Relaxed structures from a DFT study of interstitial Fe in GeSe (Pnma)

They can include metastable forms and reference structures, such as a clean host or a free molecule. Learned potentials proposed many of the starting structures, and made any amorphous part.

A periodic cell (1 Fe, 24 Ge and 24 Se atoms, charge +2, net moment 4 μB), relaxed in DD-RSH-CAM:
49
Lattice="0 -3.7969 -9.0978 0 -11.3908 0 -10.9665 0 -4.5489" pbc="T T T"
Ge -9.72 -14.219 -13.101
Ge -9.781 -10.45 -13.122
Se -9.371 -8.491 -11.511
Se -9.295 -4.712 -11.471
Se -9.497 -12.32 -11.36
Ge -6.871 -8.488 -10.822
Ge -6.826 -4.646 -10.826
Ge -7.183 -12.281 -10.541
Ge -1.335 -8.55 -9.556
Ge -1.349 -12.393 -9.535
Ge -1.353 -4.82 -9.525
Se -7.189 -6.582 -9.18
Se -7.312 -10.346 -9.06
Se -3.816 -8.631 -9.067
Se -3.844 -4.81 -9.056
Se -3.822 -12.395 -9.036
Se -7.27 -2.806 -9.039
Ge -9.66 -6.552 -8.568
Ge -9.79 -10.437 -8.45
Ge -9.761 -2.83 -8.39
Ge -4.114 -6.742 -7.369
Ge -4.156 -2.918 -7.38
Ge -4.089 -10.495 -7.342
Se -9.426 -8.466 -6.896
Se -1.574 -6.627 -6.886
Se -9.266 -12.294 -6.774
Se -1.575 -10.53 -6.847
Se -9.23 -4.744 -6.804
Se -1.679 -2.885 -6.769
Ge -6.962 -8.451 -6.459
Ge -6.721 -12.313 -6.235
Ge -6.711 -4.663 -6.208
Ge -0.758 -8.553 -5.426
Ge -1.276 -12.384 -5.096
Ge -1.246 -4.777 -5.135
Se -7.233 -10.31 -4.692
Se -3.444 -8.625 -4.569
Se -7.257 -6.652 -4.628
Se -3.76 -12.409 -4.495
Se -3.718 -4.818 -4.505
Se -7.101 -2.792 -4.526
Ge -9.631 -2.757 -4.126
Fe -5.71 -8.489 -3.516
Ge -3.941 -10.532 -2.854
Ge -3.869 -6.678 -2.852
Ge -4.099 -2.93 -2.809
Se -1.637 -2.892 -2.156
Se -1.58 -10.51 -2.147
Se -1.534 -6.675 -2.141

A periodic cell (1 Fe, 24 Ge and 24 Se atoms), relaxed in DD-RSH-CAM with forces of up to 0.15 eV/Å left:
49
Lattice="0 -3.7969 -9.0978 0 -11.3908 0 -10.9665 0 -4.5489" pbc="T T T"
Ge -9.679 -10.497 -13.089
Ge -9.606 -6.557 -13.074
Ge -9.642 -14.393 -13.017
Se -9.316 -8.554 -11.456
Se -9.452 -12.39 -11.385
Se -9.015 -4.781 -11.395
Ge -7.083 -12.313 -10.731
Ge -6.855 -8.473 -10.728
Ge -5.923 -4.605 -10.561
Ge -1.435 -12.367 -9.64
Ge -1.409 -8.482 -9.631
Se -7.243 -10.453 -9.145
Se -6.999 -2.753 -9.096
Se -3.871 -12.344 -9.029
Se -3.839 -8.546 -8.971
Se -3.833 -4.752 -9.011
Se -7.235 -6.79 -8.93
Ge -9.735 -10.546 -8.551
Ge -9.677 -6.705 -8.599
Ge -9.532 -2.953 -8.561
Ge -4.205 -2.845 -7.366
Ge -4.096 -10.452 -7.304
Ge -4.105 -6.743 -7.135
Se -9.247 -12.396 -6.881
Se -9.538 -8.646 -6.865
Se -1.54 -6.574 -6.888
Se -9.274 -4.802 -6.883
Se -1.597 -10.501 -6.831
Se -1.728 -2.808 -6.74
Ge -7.026 -8.508 -6.574
Ge -6.767 -4.732 -6.28
Ge -6.718 -12.307 -6.221
Ge -1.179 -8.532 -5.237
Ge -1.228 -4.724 -5.153
Se -3.772 -8.401 -5.083
Ge -1.436 -12.3 -5.03
Se -7.198 -6.779 -4.678
Se -7.198 -10.331 -4.641
Se -3.772 -4.724 -4.552
Se -7.125 -2.861 -4.602
Se -3.934 -12.26 -4.492
Fe -5.663 -8.538 -3.57
Ge -4.017 -6.718 -3.119
Ge -4.169 -2.825 -2.867
Ge -4.443 -10.441 -2.672
Se -1.965 -10.368 -2.279
Se -1.737 -6.644 -2.238
Se -1.701 -2.81 -2.236
Ge -1.387 -0.845 -0.637

A periodic cell (1 Fe, 24 Ge and 24 Se atoms, net moment 4 μB), relaxed in DD-RSH-CAM:
49
Lattice="0 -3.7969 -9.0978 0 -11.3908 0 -10.9665 0 -4.5489" pbc="T T T"
Ge -9.781 -10.503 -13.098
Ge -9.744 -6.531 -13.118
Ge -9.823 -14.346 -13.023
Se -9.394 -8.527 -11.469
Se -9.467 -12.357 -11.352
Se -9.279 -4.756 -11.402
Ge -6.915 -8.41 -10.679
Ge -7.091 -12.302 -10.623
Ge -5.65 -4.823 -10.528
Ge -1.455 -12.347 -9.568
Ge -1.415 -8.513 -9.561
Se -7.29 -10.393 -9.094
Se -7.037 -2.812 -9.096
Se -3.919 -12.334 -9.039
Se -3.869 -8.504 -8.944
Se -7.372 -6.737 -8.901
Se -3.759 -4.806 -8.915
Ge -9.534 -2.957 -8.672
Ge -9.787 -10.498 -8.569
Ge -9.794 -6.694 -8.506
Ge -4.111 -10.441 -7.314
Ge -4.212 -2.832 -7.342
Se -9.376 -12.405 -6.953
Ge -4.05 -6.757 -7.016
Se -1.581 -10.469 -6.895
Se -1.493 -6.553 -6.947
Se -9.388 -4.739 -6.886
Se -9.616 -8.639 -6.828
Se -1.688 -2.794 -6.824
Ge -7.127 -8.476 -6.574
Ge -6.88 -12.356 -6.316
Ge -6.905 -4.692 -6.286
Ge -0.826 -8.474 -5.401
Ge -1.013 -4.7 -5.261
Ge -1.29 -12.295 -5.153
Se -3.555 -8.324 -4.895
Se -7.365 -10.426 -4.705
Se -7.322 -6.7 -4.71
Se -3.794 -12.325 -4.627
Se -7.247 -2.817 -4.603
Se -3.63 -4.673 -4.524
Fe -5.646 -8.771 -3.66
Ge -4.005 -6.615 -3.022
Ge -3.998 -2.761 -2.925
Ge -4.251 -10.709 -2.731
Se -1.844 -10.442 -2.197
Se -1.679 -6.626 -2.162
Se -1.616 -2.809 -2.179
Ge -1.268 -0.893 -0.563

A periodic cell (1 Fe, 24 Ge and 24 Se atoms, charge -1, net moment 3 μB), relaxed in DD-RSH-CAM with forces of up to 0.14 eV/Å left:
49
Lattice="0 -3.7969 -9.0978 0 -11.3908 0 -10.9665 0 -4.5489" pbc="T T T"
Ge -9.872 -14.281 -13.055
Se -9.451 -8.491 -11.493
Se -9.595 -12.308 -11.386
Se -9.546 -4.794 -11.351
Ge -6.912 -8.489 -10.886
Ge -7.057 -4.67 -10.886
Ge -7.242 -12.308 -10.651
Ge -1.449 -4.761 -9.685
Ge -1.386 -12.382 -9.604
Se -4.002 -4.683 -9.595
Se -3.908 -12.432 -9.259
Se -7.284 -10.367 -9.165
Se -3.759 -8.511 -9.205
Se -7.229 -6.581 -9.142
Se -7.356 -2.805 -9.084
Ge -9.727 -10.29 -8.36
Ge -9.623 -6.724 -8.433
Ge -9.816 -2.854 -8.389
Ge -4.327 -3.01 -7.687
Ge -4.041 -10.333 -7.473
Ge -4.007 -6.595 -7.409
Se -1.875 -2.903 -6.872
Se -9.387 -12.303 -6.769
Se -1.617 -10.48 -6.832
Se -9.039 -8.511 -6.794
Se -1.563 -6.698 -6.825
Se -9.286 -4.748 -6.764
Ge -6.887 -12.246 -6.166
Ge -5.27 -8.4 -6.148
Ge -6.784 -4.795 -6.107
Ge -0.621 -8.548 -5.345
Ge -1.288 -4.759 -5.194
Ge -1.483 -12.397 -5.138
Se -3.782 -4.838 -4.607
Se -7.434 -10.527 -4.452
Se -3.423 -8.54 -4.537
Se -7.193 -2.806 -4.542
Se -3.907 -12.33 -4.434
Se -7.195 -6.483 -4.253
Ge -9.689 -6.676 -4.087
Ge -9.732 -2.785 -4.113
Fe -5.869 -8.711 -3.664
Ge -3.961 -6.648 -2.861
Ge -4.132 -2.945 -2.899
Ge -4.078 -10.576 -2.465
Se -1.584 -10.447 -2.279
Se -1.633 -2.883 -2.3
Se -1.557 -6.679 -2.227
Ge -1.287 -4.739 -0.589

A periodic cell (1 Fe, 24 Ge and 24 Se atoms, charge +1, net moment 1 μB), relaxed in DD-RSH-CAM with forces of up to 0.11 eV/Å left:
49
Lattice="0 -3.7969 -9.0978 0 -11.3908 0 -10.9665 0 -4.5489" pbc="T T T"
Ge -9.738 -14.21 -13.12
Se -9.397 -8.498 -11.512
Se -9.327 -4.706 -11.49
Se -9.481 -12.316 -11.399
Ge -6.887 -8.482 -10.867
Ge -6.852 -4.659 -10.822
Ge -7.141 -12.306 -10.658
Ge -1.379 -12.378 -9.621
Ge -1.384 -8.539 -9.592
Ge -1.39 -4.712 -9.627
Se -7.209 -6.599 -9.195
Se -3.834 -12.373 -9.06
Se -7.274 -10.377 -9.147
Se -3.861 -4.778 -9.14
Se -7.273 -2.8 -9.082
Se -3.832 -8.593 -8.988
Ge -9.673 -6.58 -8.581
Ge -9.751 -10.44 -8.507
Ge -9.761 -2.82 -8.411
Ge -4.175 -2.936 -7.447
Ge -4.064 -10.489 -7.327
Ge -4.076 -6.803 -7.147
Se -9.345 -8.487 -6.921
Se -1.535 -6.591 -6.918
Se -9.257 -12.279 -6.801
Se -1.566 -10.545 -6.845
Se -9.248 -4.75 -6.833
Se -1.71 -2.857 -6.759
Ge -6.87 -8.445 -6.373
Ge -6.699 -12.312 -6.216
Ge -6.727 -4.693 -6.212
Ge -0.863 -8.546 -5.394
Ge -1.375 -12.362 -5.054
Ge -1.264 -4.753 -5.148
Se -3.62 -8.462 -4.927
Se -7.214 -10.319 -4.649
Se -7.199 -6.66 -4.565
Se -3.762 -4.772 -4.553
Se -7.146 -2.805 -4.534
Se -3.86 -12.366 -4.441
Ge -9.735 -6.651 -4.06
Ge -9.68 -2.765 -4.134
Fe -5.548 -8.704 -3.452
Ge -3.917 -6.742 -3.043
Ge -4.125 -2.915 -2.822
Ge -4.163 -10.749 -2.491
Se -1.7 -10.417 -2.271
Se -1.605 -6.661 -2.214
Se -1.656 -2.866 -2.183

A periodic cell (1 Fe, 24 Ge and 24 Se atoms, charge +1, net moment 3 μB), relaxed in DD-RSH-CAM:
49
Lattice="0 -3.7969 -9.0978 0 -11.3908 0 -10.9665 0 -4.5489" pbc="T T T"
Ge -9.782 -14.22 -13.112
Se -9.351 -8.504 -11.517
Se -9.319 -4.721 -11.5
Se -9.465 -12.321 -11.4
Ge -6.866 -8.484 -10.851
Ge -6.856 -4.665 -10.804
Ge -7.133 -12.306 -10.613
Ge -1.381 -12.358 -9.626
Ge -1.358 -8.527 -9.572
Ge -1.377 -4.707 -9.612
Se -7.216 -6.604 -9.177
Se -3.838 -12.36 -9.058
Se -7.287 -10.368 -9.12
Se -3.849 -4.787 -9.101
Se -7.297 -2.818 -9.06
Se -3.811 -8.587 -8.978
Ge -9.694 -6.575 -8.586
Ge -9.784 -10.45 -8.53
Ge -9.8 -2.832 -8.41
Ge -4.161 -2.92 -7.429
Ge -4.074 -10.489 -7.322
Ge -4.049 -6.759 -7.176
Se -9.406 -8.5 -6.933
Se -1.518 -6.589 -6.923
Se -9.316 -12.291 -6.811
Se -1.573 -10.515 -6.826
Se -9.246 -4.758 -6.833
Se -1.685 -2.83 -6.78
Ge -6.939 -8.46 -6.438
Ge -6.767 -12.332 -6.28
Ge -6.725 -4.71 -6.23
Ge -0.937 -8.53 -5.337
Ge -1.239 -4.728 -5.17
Ge -1.343 -12.349 -5.061
Se -3.543 -8.386 -4.824
Se -7.273 -10.351 -4.715
Se -7.186 -6.692 -4.598
Se -3.726 -4.747 -4.574
Se -7.123 -2.81 -4.56
Se -3.828 -12.384 -4.473
Ge -9.71 -6.648 -4.053
Ge -9.643 -2.799 -4.14
Fe -5.538 -8.82 -3.498
Ge -3.93 -6.643 -2.956
Ge -4.109 -2.918 -2.854
Ge -4.16 -10.819 -2.509
Se -1.713 -10.415 -2.256
Se -1.577 -6.628 -2.202
Se -1.646 -2.856 -2.17

A periodic cell (1 Fe, 24 Ge and 24 Se atoms, charge +3, net moment 3 μB), relaxed in DD-RSH-CAM:
49
Lattice="0 -3.7969 -9.0978 0 -11.3908 0 -10.9665 0 -4.5489" pbc="T T T"
Ge -9.731 -14.194 -12.986
Se -9.284 -8.487 -11.523
Se -9.315 -12.268 -11.372
Se -9.287 -4.709 -11.389
Ge -6.836 -12.217 -10.787
Ge -6.715 -8.454 -10.687
Ge -6.831 -4.721 -10.748
Ge -1.307 -12.306 -9.573
Ge -1.392 -4.821 -9.634
Se -7.126 -10.367 -9.07
Se -3.809 -8.565 -9.13
Se -7.189 -2.759 -9.12
Se -7.154 -6.579 -9.038
Se -3.753 -12.422 -8.889
Se -3.837 -4.787 -8.878
Ge -9.659 -6.633 -8.573
Ge -9.61 -10.392 -8.518
Ge -9.503 -2.774 -8.376
Ge -4.016 -10.413 -7.388
Ge -4.112 -6.789 -7.315
Ge -4.057 -2.879 -7.159
Se -1.53 -10.489 -6.905
Se -9.354 -8.48 -6.858
Se -1.559 -6.666 -6.908
Se -9.379 -4.705 -6.88
Se -9.302 -12.262 -6.8
Se -1.531 -3.018 -6.516
Ge -6.839 -8.358 -6.35
Ge -6.751 -12.279 -6.266
Ge -6.823 -4.645 -6.254
Ge -0.539 -8.504 -5.595
Ge -1.379 -5.033 -4.983
Se -7.264 -10.316 -4.685
Ge -0.762 -13.076 -4.596
Se -4.085 -12.335 -4.591
Se -7.261 -6.541 -4.6
Se -3.908 -4.922 -4.556
Se -7.182 -2.769 -4.572
Fe -2.105 -10.669 -4.45
Se -3.904 -8.694 -4.533
Ge -9.68 -2.717 -4.079
Ge -9.728 -6.667 -4.049
Ge -5.114 -10.452 -3.172
Ge -4.405 -2.915 -3.003
Ge -4.253 -6.825 -2.854
Se -1.845 -2.814 -2.379
Se -1.749 -6.744 -2.233
Se -1.9 -10.451 -1.976
Ge -1.349 -4.79 -0.687

A periodic cell (1 Fe, 24 Ge and 24 Se atoms, charge +3, net moment 1 μB), relaxed in DD-RSH-CAM:
49
Lattice="0 -3.7969 -9.0978 0 -11.3908 0 -10.9665 0 -4.5489" pbc="T T T"
Se -9.386 -8.512 -11.575
Se -9.521 -12.327 -11.454
Se -9.338 -4.728 -11.54
Ge -6.917 -8.509 -10.856
Ge -6.883 -4.672 -10.86
Ge -7.228 -12.315 -10.612
Ge -1.387 -12.368 -9.485
Ge -1.374 -8.536 -9.523
Ge -1.408 -4.794 -9.484
Se -7.265 -6.602 -9.227
Se -7.363 -10.383 -9.128
Se -3.863 -8.619 -9.055
Se -3.9 -4.802 -9.062
Se -7.342 -2.834 -9.092
Se -3.875 -12.39 -9.039
Ge -9.823 -10.457 -8.458
Ge -9.71 -6.587 -8.55
Ge -9.809 -2.852 -8.378
Ge -4.161 -6.734 -7.362
Ge -4.216 -2.911 -7.4
Ge -4.134 -10.491 -7.347
Se -1.621 -10.511 -6.874
Se -9.383 -8.499 -6.9
Se -1.626 -6.606 -6.913
Se -9.265 -12.308 -6.785
Se -9.217 -4.771 -6.812
Se -1.741 -2.858 -6.789
Ge -6.908 -8.479 -6.458
Ge -6.734 -12.309 -6.263
Ge -6.695 -4.677 -6.23
Ge -0.791 -8.537 -5.454
Ge -1.2 -4.755 -5.182
Ge -1.237 -12.358 -5.139
Se -7.202 -10.316 -4.68
Se -3.463 -8.565 -4.61
Se -7.16 -6.692 -4.61
Se -7.108 -2.801 -4.56
Se -3.714 -12.368 -4.482
Se -3.663 -4.779 -4.487
Ge -9.643 -2.785 -4.187
Ge -9.727 -10.441 -4.079
Ge -9.712 -6.663 -4.117
Fe -5.698 -8.555 -3.419
Ge -3.921 -10.443 -2.916
Ge -3.887 -6.668 -2.879
Ge -4.099 -2.886 -2.811
Se -1.608 -10.483 -2.116
Se -1.566 -6.67 -2.11
Se -1.653 -2.868 -2.108

A periodic cell (1 Fe, 24 Ge and 24 Se atoms, charge +3, net moment 3 μB), relaxed in DD-RSH-CAM:
49
Lattice="0 -3.7969 -9.0978 0 -11.3908 0 -10.9665 0 -4.5489" pbc="T T T"
Se -9.369 -8.507 -11.558
Se -9.317 -4.721 -11.52
Se -9.502 -12.326 -11.422
Ge -6.891 -8.486 -10.845
Ge -6.87 -4.645 -10.844
Ge -7.203 -12.289 -10.573
Ge -1.377 -12.39 -9.485
Ge -1.358 -8.555 -9.527
Ge -1.378 -4.816 -9.481
Se -7.24 -6.581 -9.208
Se -7.358 -10.351 -9.094
Se -3.846 -8.628 -9.077
Se -3.877 -4.82 -9.064
Se -7.335 -2.811 -9.066
Se -3.861 -12.401 -9.046
Ge -9.704 -6.563 -8.571
Ge -9.834 -10.443 -8.462
Ge -9.822 -2.828 -8.39
Ge -4.153 -10.496 -7.365
Ge -4.182 -6.744 -7.384
Ge -4.223 -2.922 -7.404
Se -1.635 -10.503 -6.87
Se -9.428 -8.475 -6.913
Se -1.638 -6.617 -6.905
Se -9.29 -12.293 -6.781
Se -9.248 -4.745 -6.823
Se -1.739 -2.87 -6.794
Ge -6.958 -8.467 -6.488
Ge -6.746 -12.315 -6.287
Ge -6.719 -4.672 -6.261
Ge -0.773 -8.538 -5.459
Ge -1.226 -12.365 -5.152
Ge -1.194 -4.757 -5.191
Se -7.231 -10.316 -4.715
Se -7.225 -6.657 -4.666
Se -7.105 -2.799 -4.58
Se -3.704 -12.394 -4.48
Se -3.414 -8.601 -4.543
Se -3.662 -4.798 -4.485
Ge -9.63 -2.781 -4.17
Ge -9.727 -10.434 -4.055
Ge -9.749 -6.659 -4.093
Fe -5.704 -8.518 -3.525
Ge -3.931 -10.524 -2.854
Ge -3.882 -6.661 -2.859
Ge -4.089 -2.911 -2.813
Se -1.591 -10.505 -2.099
Se -1.563 -6.689 -2.099
Se -1.644 -2.884 -2.111

A periodic cell (24 Ge and 24 Se atoms), relaxed in HSE06:
48
Lattice="0 -3.7969 -9.0978 0 -11.3908 0 -10.9665 0 -4.5489" pbc="T T T"
Se -9.296 -12.315 -11.438
Se -9.289 -8.514 -11.447
Se -9.294 -4.721 -11.445
Ge -6.831 -12.284 -10.819
Ge -6.824 -8.489 -10.825
Ge -6.829 -4.686 -10.818
Ge -1.356 -12.351 -9.618
Ge -1.353 -8.551 -9.612
Ge -1.355 -4.753 -9.613
Se -7.175 -10.392 -9.15
Se -7.165 -6.599 -9.151
Se -7.181 -2.797 -9.147
Se -3.806 -12.373 -9.014
Se -3.806 -8.585 -9.016
Se -3.808 -4.782 -9.016
Ge -9.637 -10.418 -8.571
Ge -9.626 -6.621 -8.572
Ge -9.642 -2.829 -8.56
Ge -4.127 -10.486 -7.335
Ge -4.122 -6.691 -7.339
Ge -4.127 -2.891 -7.342
Se -9.309 -12.311 -6.891
Se -9.298 -8.515 -6.895
Se -9.293 -4.723 -6.889
Se -1.652 -10.46 -6.744
Se -1.648 -6.655 -6.743
Se -1.654 -2.862 -6.741
Ge -6.84 -12.277 -6.284
Ge -6.83 -8.486 -6.28
Ge -6.824 -4.691 -6.274
Ge -1.325 -12.35 -5.061
Ge -1.31 -8.554 -5.074
Ge -1.315 -4.751 -5.067
Se -7.182 -10.388 -4.601
Se -7.17 -6.599 -4.6
Se -7.163 -2.794 -4.604
Se -3.796 -12.374 -4.504
Se -3.784 -8.579 -4.513
Se -3.79 -4.789 -4.509
Ge -9.647 -10.419 -4.014
Ge -9.633 -6.623 -4.02
Ge -9.626 -2.826 -4.029
Ge -4.158 -10.48 -2.841
Ge -4.154 -6.695 -2.838
Ge -4.157 -2.896 -2.84
Se -1.699 -10.458 -2.191
Se -1.694 -6.656 -2.192
Se -1.696 -2.861 -2.188
